Computed values

Task: estimate the PBE+D3 result for orthorhombic CNa6Se [Pmmm] (remark: doubtful: it includes the strain energy of another functional's geometry).
Answer: formation enthalpy 0.1 eV per atom

Q: What does PBEsol give for rhombohedral InP3 [R-3m] (remark: doubtful: it includes the strain energy of another functional's geometry)?
A: The formation enthalpy is -0.1 eV per atom.

Task: estimate the LDA result for In5YN6 [P31m] (remark: doubtful: it includes the strain energy of another functional's geometry).
Answer: formation enthalpy -0.5 eV per atom

Task: estimate the MACE-MPA-0 (machine-learned potential) result for BaMgC2O6 [R-3c].
Answer: formation enthalpy -2.3 eV per atom
Experiment gives it a formation enthalpy of -2351 kJ/mol, or -2.437 eV/atom (298.15 K, temperature dependence of the solubility product).

Q: What does LAK give for tetragonal Br6Cs2SnZn [I4/m] (remark: doubtful: it includes the strain energy of another functional's geometry)?
A: The formation enthalpy is -1.5 eV per atom.

Q: What does PBEsol give for orthorhombic Pb2SeSn2Te3 [Pmmm]?
A: The formation enthalpy is -0.4 eV per atom.

Task: estimate the WC result for Ba2FeTaO6 [P4/mmm] (remark: not the ground state; doubtful: it includes the strain energy of another functional's geometry).
Answer: formation enthalpy -2.6 eV per atom

Q: What does WC give for LaSi2 [P4132]?
A: The formation enthalpy is -0.5 eV per atom.
When LaSi2 (I41/amd) is measured, the formation enthalpy is -44.4 kcal/mol (298 K).

Task: estimate the MACE-MPA-0 (machine-learned potential) result for orthorhombic MoN3Zr2 [Immm].
Answer: formation enthalpy -1.3 eV per atom

Q: What does PBEsol give for orthorhombic Hf2MgO5 [Cmcm] (remark: doubtful)?
A: The formation enthalpy is -3.4 eV per atom.

Task: estimate the PBEsol result for rhombohedral As2BeSi [R3m].
Answer: formation enthalpy -0.1 eV per atom

Task: estimate the PBEsol result for orthorhombic ordered Nb0.5Ta0.5Si2 [Amm2].
Answer: formation enthalpy -0.4 eV per atom

Q: What does PBE give for LaLiOS [P4/nmm]?
A: The formation enthalpy is -2.5 eV per atom.

Q: What does AM05 give for tungstenite (S2W) [P6_3/mmc] (remark: doubtful: it includes the strain energy of another functional's geometry)?
A: The formation enthalpy is -1.0 eV per atom.
In the lab, it shows a formation enthalpy of -259.4 kJ/mol (hexagonal, 298 K).

Task: estimate the PET-OMat-S (machine-learned potential) result for ZrNbSi2 [Immm].
Answer: formation enthalpy -0.4 eV per atom

Task: estimate the PET-MAD-S 1.6 (machine-learned potential) result for CsKWF6 [P42/mmc].
Answer: formation enthalpy -2.8 eV per atom